Calculations on Mg2CdZn2Se5 in I-4m2 with r²SCAN0 yield a theoretical lowest direct bandgap of 3.435 eV. Calculations on CaHfN2O8 in P-3 with DFT-HSE06 yield a theoretical lowest direct bandgap of 5.589 eV and a hole conductivity effective mass (directional harmonic mean) of 1.673 m0. Calculations on sodium tetrathiophosphate in Pmn2_1 (in the Na3PSe4 lattice) with DFT-HSE06 yield a theoretical lowest direct bandgap of 3.605 eV. In experiments on unstrained Na3PS4 (P-421c), the band gap is 4.05 eV (powder, UV-vis diffuse reflectance). Calculations on cadmium mercury zinc sulfide (CdHgZn2S4) in Pm with GW (G₀W₀@PBEsol) yield a theoretical lowest direct bandgap of 1.758 eV. Calculations on monoclinic germanium monoarsenide with DFT-HSE06 yield a theoretical lowest direct bandgap of 0.908 eV. Experiment gives it a band gap of 0.8 eV (monoclinic layered, single crystal, 77 K, scanning tunnelling spectroscopy). Calculations on C8H4As2 in P21/c with HSE06+D3 yield a theoretical lowest direct bandgap of 1.614 eV. With DFT-HSE06, we obtain for Li2CuSbS4 in Pc a theoretical lowest direct bandgap of 2.149 eV. Calculations on CsRbLi2GeO4 in P-1 with DFT-HSE06 yield a theoretical lowest direct bandgap of 5.559 eV.